When Cu2 Ge1 Na1 [No. 166] is calculated with GGA-PBE, the mass density is 4.63 g/cm3, the E_hull (compound itself excluded from the hull) is 55 meV/atom, the energy of cohesion is 2.99 eV/atom and the total density of states (TDOS) at E_F is 0.34 per eV per atom.
We ran linear response in PBEsol on Ti3Al [P63/mmc] and found that its electron-phonon coupling constant is 0.20.
We ran r2SCAN meta-GGA on Hf2N2Te [P-3m1] and found that its mass density is 10.41 g/cm3, its energy of cohesion is 6.54 eV/atom and its total density of states (TDOS) at E_F is 0.096 per eV per atom.
When Ge1 O3 Ti1 [No. 148] is calculated with an independent-particle absorption spectrum (r²SCAN, shifted to HSE06's gap), the birefringence (λ = 589 nm) is 0.216, the refractive index n (λ = 589 nm) is 2.41 and the computed offset of the absorption edge above E_g is 0.49 eV.
We ran r2SCAN meta-GGA on As1 Hf1 Mn1 [No. 62] and found that its maximum atomic magnetic moment μ_max is 2.92 μ_B, its saturation magnetic polarisation J_s is 0.00 T, its spin polarization ratio at the Fermi energy (absolute value) is 0.0 % and its energy of the lowest non-ferromagnetic order relative to the ferromagnetic state is -14.6 meV per magnetic atom.
We ran r²SCAN+rVV10 on H1 Sb1 Sr1 Zn1 [No. 156] and found that its magnetic moment per atom is 0.00 Bohr magnetons per atom.
We ran r2SCAN meta-GGA on Cs1 Er1 Te3 Zn1 [No. 63] and found that its average volume per atom is 36.3 Å³ per atom. Experiment gives it a volume of 35.01 Å³/atom (153 K, diffraction).
We ran strained cells' stresses (r²SCAN+rVV10) on I1 Li1 [No. 129] (temperature: 300, bands: hse06, carriers: holes, doping: 19) and found that its longitudinal elastic modulus (AMSET input) is 17 GPa.
When Bi1 F4 Rb1 [No. 36] is calculated with r2SCAN meta-GGA, the conduction-band effective mass is 0.93 m_0.
We ran r²SCAN+rVV10 on Ca1 Te2 Y1 [No. 123] and found that its E_f is -1.72 eV/atom.
We ran r2SCAN meta-GGA on Ca3 N1 [No. 164] and found that its ρ_ph(300 K) along the best-conducting direction (r2SCAN) is 5.77 uOhm cm, its ratio of the largest to the smallest principal resistivity calculated with r2SCAN is 53.76, its electrical resistivity due to phonon scattering at 77 K, calculated with Ziman's formula and the r2SCAN functional is 1.17 uOhm cm, its temperature coefficient of resistivity (TCR) due to electron-phonon scattering at 300 K, calculated with r2SCAN is 0.38 % per K, its τ_Drude (300 K, r2SCAN) is 80.9 fs and its r2SCAN plasma frequency is 2.66 eV.
When Na3LuF6 [R3] is calculated with r²SCAN+rVV10, the computed electronic band gap is 6.32 eV.
We ran r²SCAN+rVV10 on Bi1 Br6 Cs2 In1 [No. 148] and found that its electron effective mass for density of states calculations is 0.74 m_0, its electron effective mass in the lightest direction is 0.39 m_0, its electron effective mass in the heaviest direction is 0.43 m_0, its energy separation to the next conduction band at the CBM is 0.03 eV, its DOS effective mass m_d* for holes is 0.12 m_0 and its m_h* along the lightest direction is 0.12 m_0.
When I5 Ta1 [No. 62] is calculated with HSE06 hybrid DFT, the computed min. direct gap is 1.66 eV.
We ran r2SCAN meta-GGA on Ca1 N5 Na3 O7 W4 [No. 1] and found that its magnetic moment per atom is 0.00 Bohr magnetons per atom.
When Ba2 Cd1 Te1 [No. 225] is calculated with r²SCAN+rVV10, for the best-conducting or the mean polarisation, the lowest plasmon energy ħω_p (highest-conductivity or averaged polarization) is 2.03 eV.